Calculated properties

Formula, Space group, Case, Theory, Remark, Result, measured
AsCl3H4Pb, R3, -, PBEsol, doubtful, average electronic part of the relative permittivity 4.468; static refractive index n(0) averaged over directions 2.114, -
Co2FePb, Fm-3m, -, PBEsol, -, θ_D from elastic constants 242.3 K, -
NiPtSi2Zr2, R3m, -, mBEEF, -, E_form -0.98 eV/atom, -
Au2Ga, Fm-3m, -, PET-OMat-S (machine-learned potential), -, incompressibility 92 GPa, -
ordered YPt5Al1.5Ga0.5, Amm2, -, SCAN+rVV10, -, electronic DOS in a window of about ±0.4 eV centered on the Fermi energy 0.232 states/eV per atom, -
As4In8N3P, P3m1, -, r2SCAN, -, mean atomic volume 22.9 Å³/atom, -
Au2Ni5Rh4, P-1, -, PBEsol, -, E_form 0.11 eV/atom, -
ordered Ti0.5Hf2.5Ta2, P4/mmm, -, PBEsol, -, E_form 0.18 eV/atom, -
Sc2AgZn, Pmma, -, r2SCAN, -, mean atomic volume 19.3 Å³/atom, -
ordered Sn0.8Si0.2C, R3m, on the lattice of Ge4SiC5, LDA, -, electronic DOS in a window of about ±0.2 eV centered on the Fermi energy 0.241 states/eV per atom, -
Au3MnTi4, P4/mmm, -, PBEsol, -, mean atomic volume 15.5 Å³/atom, -
ordered MgP0.5As1.5, Cmc21, -, PET-MAD-S 1.6 (machine-learned potential), without LO-TO splitting, highest optical phonon frequency at Γ 402 cm⁻¹, -
AsP2Se6Tl, P21, -, PBEsol, -, reciprocal of the direction-averaged inverse hole effective mass 0.843 m_0, -
C12H16CdN2S8, C2/m, -, r2SCAN+rVV10, -, electron effective mass m* 1.73 m_0, -
ordered Mg0.5Cd0.5S0.75Se0.25, R3m, -, HSE06, -, a 4.129 angstrom; cell length c 40.52 angstrom; density 3.735 g cm⁻³; mean nearest-neighbor separation 2.503 angstrom, -
C40 vanadium disilicide, -, -, rSCAN, -, electronic DOS in a window of about ±0.2 eV centered on the Fermi energy 0.544 states/eV per atom, -
PdTa, P4/nmm, -, EAM (force field), doubtful: it relaxed to a cell whose proportions differ from the given one's by over 8%, mean atomic volume 17.1 Å³/atom, -
GaHg3Sr4, Pmm2, -, v2-sregTM, -, electronic DOS in a window of about ±0.2 eV centered on the Fermi energy 0.911 states/eV per atom, -
Ag7Ni3, C2/m, -, MACE-MPA-0 (machine-learned potential), -, incompressibility 100 GPa, -
CoPd2, Immm, +2.25% biaxial strain in the (001) plane, PBEsol, -, atomic orbital magnetic moment (most magnetic element) 0.108 Bohr magnetons; avg. in-plane stress (+ = tension) 7.062 GPa, -
GaAl3As2P2, Pm, -4.5% uniaxial strain along [010], HSE06@PBE, -, theoretical band gap E_g 1.64 eV, -
As6Ga4In3P, Cm, -, r2SCAN-L, -, theoretical band gap E_g 0.38 eV, -
Ag2Bi2O4Se2Zr, I4/mmm, +1.5% biaxial strain in the (001) plane, r2SCAN, -, a 3.890 angstrom; cell length c 24.63 angstrom; density 8.440 g cm⁻³; mean nearest-neighbor separation 2.475 angstrom; minimum first-shell distance around O 2.303 angstrom; distance from O to its farthest first-shell neighbor 2.750 angstrom, -
ordered CdSe0.125S0.375Te0.5, C2, -, PBEsol, -, mean atomic volume 29.6 Å³/atom, -
Rh2RuAl4, R3m, +1% biaxial strain in the (0001) plane, HSE06, "doubtful: the average over energy may be far from the value at the Fermi level itself, and can even change the other way", electronic DOS in a window of about ±0.2 eV centered on the Fermi energy 0.525 states/eV per atom, -
Au3PS4, P-43m, -, vdW-DF-cx, -, mean atomic volume 21.2 Å³/atom, -
C8H7BrSe2, P-1, -, HSE06+D3, -, theoretical E_g^dir 1.737 eV; reciprocal of the direction-averaged inverse hole effective mass 1.919 m_0, -
TaTi, P4/nmm, +3% biaxial strain in the (100) plane, r2SCAN, -, mean atomic volume 18.1 Å³/atom, -
Ir2C, Pnnm, -, PBEsol, -, mean atomic volume 12.0 Å³/atom, -
CS2, Cmce, +1.5% biaxial strain in the (010) plane, HSE06+D3, doubtful: two programs disagree under rVV10, unit cell dimension b 5.492 angstrom; cell length c 9.697 angstrom; lattice strain perpendicular to the (010) planes -0.557 %, "CS2 (Cmce): a = 6.344, b = 5.524, c = 8.997 Å (single crystal, 143 K, single-crystal X-ray diffraction, on the paper's own axes)"
Rb2UF6 (dirubidium uranium hexafluoride), P-62m, -, HISS, -, largest single-site spin moment (m_max) 1.710 Bohr magnetons, -
AsCaZn, C2/m, -, PBEsol, -, electron effective mass m* 0.37 m_0, -